We ran r²SCAN with independent particles and HSE06's gap, where absorption reaches 1 per μm on ordered BeSiAs<sub>0.5</sub>P<sub>1.5</sub> (#5) (gap: HSE06, wavelength: 589, thickness: 500) (remark: by direct transitions alone, 1.39 eV above the indirect gap) and found that its threshold energy hν for an absorption coefficient of 1 per micron is 3.04 eV.
We ran r2SCAN meta-GGA on Mn<sub>2</sub>FeCoP<sub>2</sub> (#26) and found that its rigidity modulus is 99 GPa and its Young's modulus of elasticity is 246 GPa.
When K<sub>2</sub>Ni<sub>12</sub>As<sub>7</sub> (#174) is calculated with DFT (PBEsol), the volume per atom is 13.8 Å³/atom. In experiments on it, the volume is 13.72 Å³/atom (diffraction).
We ran r2SCAN meta-GGA on the (211) surface of Cu4Al (P213) and found that its surface energy σ is 1.75 J m⁻².
We ran r²SCANh on Sr<sub>2</sub>Zr<sub>7</sub>O<sub>16</sub> (#148) and found that its calculated energy band gap is 5.49 eV.
When the (0001) surface of Nb<sub>2</sub>C (#164) is calculated with BEEF-vdW, on RPBE's structures, the adsorption energy ΔE_O calculated with the BEEF-vdW functional is -2.70 eV.
When the (20-21) surface of LaCo<sub>4</sub>B (#191) is calculated with r2SCAN meta-GGA, the surface energy σ is 1.81 J m⁻².
When BaLaGaO<sub>4</sub> (#19) is calculated with PBEsol, at the ground state's structure, the Ce(III) 5d level depth below E<sub>C</sub> (est.) is 0.15 eV.
We ran r²SCAN+U+rVV10 on InCrTeO<sub>6</sub> (#150) and found that its calculated energy band gap is 2.18 eV.
When ordered Rb<sub>0.5</sub>Na<sub>0.5</sub>OH (#140) is calculated with HSE06 hybrid DFT, the calculated energy band gap is 5.44 eV.
When orthorhombic BiFeO<sub>3</sub> is calculated with r²SCAN+U+rVV10, the compression modulus is 186 GPa. As measured, BiFeO3 (R3c) has a bulk modulus of 100 GPa (powder, synchrotron XRD in a diamond anvil cell at room temperature).
We ran HSE06 hybrid DFT on BaHf(PO4)2 (C2/m) and found that its calculated energy band gap is 6.91 eV.
We ran HSE06 hybrid DFT on HgBeSe<sub>2</sub> (#122) and found that its calculated minimum direct band gap is 1.86 eV and its calculated band gap with SOC is 1.76 eV.
When ordered CdTe<sub>0.25</sub>S<sub>0.75</sub> (#31) is calculated with r²SCAN+rVV10, the rigidity modulus is 15 GPa and the Young's modulus of elasticity is 41 GPa.
We ran r²SCAN+rVV10 on Ta<sub>2</sub>V<sub>3</sub>Ge (#194) and found that its rigidity modulus is 73 GPa and its Young's modulus of elasticity is 195 GPa.
We ran r2SCAN meta-GGA on the (110) surface of Ni2VGa (Fm-3m) (no spin) and found that its work function is 4.67 eV.